DFT results

Calculations on ordered GaSe₀.₇₅S₀.₂₅ (Cm) with LDA yield a m_h* (harmonic average over directions) of 0.241 m_e.
With PBEsol, we obtain for Nb₆CoCu (Pm3̄) (-0.8% [001] uniaxial strain) an average volume per atom of 15.9 Å³/atom.
Calculations on CdZnSi₂O₆ (R3) with PBEsol (remark: doubtful) yield a c of 14.50 Å.
Measurements on unstrained Ni3Fe (Pm-3m) find a volume of 11.14 Å³/atom (diffraction). With EAM (force field), we obtain for L12 Ni3Fe (Pm-3m) (-1.2% biaxial strain in the (001) plane) an average volume per atom of 11.0 Å³/atom.